Computed values

Ir₄As₄TeS₃ (space group No. 146) by r²SCAN -> directionally averaged hole effective mass (harmonic mean) 0.583 m0, median energy of optical excitations 4.161 eV
Mg₂TiGeO₆ (space group No. 12) by r²SCAN -> directionally averaged hole effective mass (harmonic mean) 1.012 m0
Tl₂BiO₅ (space group No. 15) by GGA-PBEsol -> volume 15.2 Å^3/atom
HfTaPt₂S₈ (space group No. 10) by rev-vdW-DF2 -> volume 20.0 Å^3/atom
Li₂CuSbS₄ (space group No. 7), -2% (001) biaxial strain by Hartree-Fock -> computed energy gap 8.89 eV
LiCu₂AgZrSe₄ (space group No. 111), +4.5% shear deformation between [001] and [100] by r²SCAN -> E_strain 2.273 meV per atom, tangential stress 0.634 GPa
Co2B (space group I4/mcm), +1.2% biaxial strain in the (001) plane by LDA -> volume 8.2 Å^3/atom [measured: unstrained Co2B (I4/mcm): volume = 8.85 Å³/atom (diffraction)]
HfV2Te4 (space group Cm) by MACE-MPA-0 (machine-learned potential) (remark: without LO-TO splitting) -> highest phonon wavenumber at q = 0 (without LO–TO splitting) 195 cm-1
B₃N₂P (space group No. 42) by PBE0 -> computed energy gap 1.97 eV
Sc₂TiSbO₆ (space group No. 146) by MACE-MPA-0 (machine-learned potential) -> lowest zone-center optical phonon frequency (negative if imaginary) 94.23 cm-1
TaW₂Ti₄Cu₂ (space group No. 12), fixed TaW₂Ti₄Mo₂ cell by GGA-PBEsol -> mean density of states in a window of roughly ±0.2 eV centred on EF 1.143 states/eV per atom
Zn₆Se₄TeS (space group No. 21) by SevenNet-l3i5 (machine-learned potential) -> formation energy -0.68 eV per atom
ordered Ga₀.₅Al₀.₅Se (space group No. 187), -3% (0001) biaxial strain by LDA -> CBM effective mass 0.61 m0
Ba₂MnP₂O₈ (space group No. 12), -0.8% (001) biaxial strain by HISS -> computed energy gap 4.46 eV
KYZnCl₆ (space group No. 149) by BEEF-vdW -> C33 20.18 GPa, C44 8.01 GPa, Hill-averaged Poisson ratio 0.329, vL (polycrystal) 3.452 km/s, isotropic aggregate VS 1.741 km/s, Debye temperature from elastic constants 187.0 K
ordered Cd₀.₂Hg₀.₈Te (space group No. 82) by r²SCAN -> cell parameter a 10.39 Å, c 6.573 Å, crystal density 7.260 g/cm³, mean nearest-neighbor separation 2.844 Å
Hg₃Zn₅S₆Se₂ (space group No. 156) by r²SCAN -> volume 22.6 Å^3/atom
LiC₂N₃ (space group No. 63) by rVV10 -> formation energy -0.19 eV per atom
SrZrTeO₆ (space group No. 149), at p = 3 GPa by LDA -> CBM effective mass 0.55 m0
VNiSi (space group No. 62) by PBEsol+SOC -> mean density of states in a window of roughly ±0.4 eV centred on EF 0.786 states/eV per atom
Co₈BC₃ (space group No. 12), (010)-layered antiferromagnetic order by HSE12 (remark: doubtful) -> magnetic moment 0.04 μB per atom
NaLiZnO2 (space group P3m1), -2.4% uniaxial strain along [0001] by LDA -> CBM effective mass 0.29 m0
CdHg4Se3Te2 (space group Cm) by Stillinger-Weber (force field) -> compression modulus 47 GPa
RhPS (space group No. 31) by r²SCAN -> directionally averaged hole effective mass (harmonic mean) 0.662 m0, Hill shear modulus 98.12 GPa, E_Hill 246.5 GPa, Hill-averaged Poisson ratio 0.256, vL (polycrystal) 7.114 km/s